Calculated properties

Compound  Space group  System  Theory  Cell volume per atom [A^3/atom]  experiment
CoNiO$_{2}$  #10  -3% biaxial strain in the (010) plane  rigid-ion Morse (force field)  9  -
Zn2PCl  P-6m2  -  LDA  19  -
ordered KCl$_{0.5}$Br$_{0.5}$  #166  -  r2SCAN+rVV10  33  -
fluorite CdF2  Fm-3m  -  MS2  13  volume = 13.03 Å³/atom (diffraction)
O$_{6}$Sr$_{2}$TiZr  #225  -  PBEsol  13  -
CaO$_{6}$SrZr$_{2}$  #44  at 15 GPa  SevenNet-0+D3(BJ) (machine-learned potential)  13  -
ordered Sn$_{0.5}$Ge$_{0.5}$  #119  at 2 GPa  r2SCAN  22  -
TaGe2Sb  R3m  -  PBE  22  -